formula & space group & case & expt. & method & remark & result \\
\hline
AlLuO$_3$ & P3m1 & - & AlLuO3 (hexagonal): static permittivity 10 (film, accumulation capacitance) & DFT (PBE) & - & ε(0) 10.7 \\
SrFe$_2$ZrO$_6$ & P4/mmm & at 9 GPa & - & DFT (LDA) & - & dilatation ΔV/V -3.680 % \\
ordered W$_{0.5}$Mo$_{0.5}$BiI & P-6m2 & - & - & DFT (LDA) & - & formation energy from the elements 0.38 eV/atom \\
CoNi$_2$ & Fm-3m & - & - & optB88-vdW & doubtful: the average over energy may be far from the value at the Fermi level itself, and can even change the other way & DOS near E$_F$ (about ±0.2 eV) 1.823 states/eV per atom \\
Al$_3$As$_2$Sb & P3m1 & - & - & DFT (r2SCAN) & - & electron band mass 0.34 m₀ \\
RuNi$_3$Si$_8$ & C2/m & at 4.5 GPa & - & DFT (PBE) & - & average volume per atom 13.4 A^3/atom \\
VSnS$_2$Se$_2$ & - & nanosheet & - & WC & doubtful & maximum atom-resolved spin moment 0.582 Bohr magnetons \\
W3MoS8 & Imm2 & +1.5% shear strain between [001] and [010] & - & PBE+D3(BJ) & - & mean distance to the closest neighbouring atom 2.404 Å; d$_{min}$(S–first shell) 2.398 Å; distance from S to its farthest first-shell neighbor 2.408 Å \\
HfSnSe4 & P4/mmm & at 1 GPa & - & DFT (PBE) & - & average volume per atom 24.8 A^3/atom \\
ordered Zr$_{0.5}$Ti$_{0.5}$I$_4$ & C2 & -1.5% biaxial strain in the (100) plane & - & r2SCAN+D3(BJ) & - & lattice parameter a 13.62 Å; lattice parameter b 8.151 Å; cell length c 6.916 Å; density 4.995 g cm⁻³; mean distance to the closest neighbouring atom 2.713 Å; d$_{min}$(I–first shell) 2.573 Å \\
Sn$_2$GeS$_6$ & - & nanosheet & - & hybrid DFT (HSE06) & - & calculated bandgap 2.07 eV \\
21R-silicon carbide & - & - & SiC (P3m1): volume 10.34 Å³/atom (diffraction) & SevenNet-l3i5 (machine-learned potential) & - & average volume per atom 10.5 A^3/atom \\